{"compound": "NaInSe2", "space_group": "R-3m", "system": "at 1 GPa", "method": "DFT (PBEsol)", "volumetric strain [%]": -2.271}
{"compound": "matlockite-type SrFCl", "space_group": "P4/nmm", "method": "DFT (PBEsol)", "elastic tensor component C33 [GPa]": 77.65, "elastic tensor component C44 [GPa]": 28.07, "VRH Poisson's ratio": 0.289, "polycrystalline P-wave velocity [km s⁻¹]": 4.693, "v_t (polycrystal) [km s⁻¹]": 2.558, "Debye temperature (elastic) [K]": 317.2, "lab value": "C33 76.8 GPa (ultrasonic and Brillouin scattering), C44 28.7 GPa (ultrasonic and Brillouin scattering)"}